DFT results

Cu3K3S7Th2 (Cmcm), structure relaxed at the r²SCAN level | r2SCAN0 | computed band gap: 3.22 eV [measured: optical gap 2.49 eV (at an unstated temperature, by optical spectroscopy)]
Na2ZnSn2S6 (Fdd2) | AM05 | computed band gap: 1.78 eV [measured: band gap 2.71 eV (orthorhombic)]
SrGa2S4 (Fddd), on the r2SCAN structure | r2SCAN0 | computed band gap: 4.90 eV [measured: band gap 3.93 eV (orthorhombic layered, powder, UV-vis-NIR diffuse reflectance)]
A15 trichromium silicide | r2SCAN+D4 | computed band gap: 0.00 eV [measured: band gap 0 eV (A15, metallic, no gap)]
wurtzite-stannite Cu2CdGeS4 (Pmn21), on the r2SCAN structure | r2SCANh | computed band gap: 1.49 eV [measured: band gap 2.05 eV (orthorhombic wurtzite-like, quoted from earlier experiment)]
delafossite silver indium oxide, structure relaxed at the r²SCAN level | CAM-B3LYP | computed band gap: 4.66 eV [measured: band gap 2.0 eV]
potassium tungstate (C2/m) | B3LYP | computed band gap: 6.36 eV
Ag6Mo10O33 (P-1) | B3LYP (remark: it relaxed far from the starting structure) | computed band gap: 3.79 eV
orthorhombic I (Cmce), on the r2SCAN+rVV10 structure | an optimally tuned hybrid with spin-orbit coupling | computed band gap: 1.74 eV [measured: band gap 1.35 eV (electrical and photoconductivity measurements)]
Mo3O8Zn2 (P63mc), at the r2SCAN+U geometry | QSGW | computed band gap: 3.48 eV [measured: band gap 1.55 eV (single crystal, photoelectrochemical photocurrent spectrum)]
ZnCr2O4 (Fd-3m) | AM05 | computed band gap: 1.41 eV
barium chromate(V) (R-3m) | HSEsol | computed band gap: 2.07 eV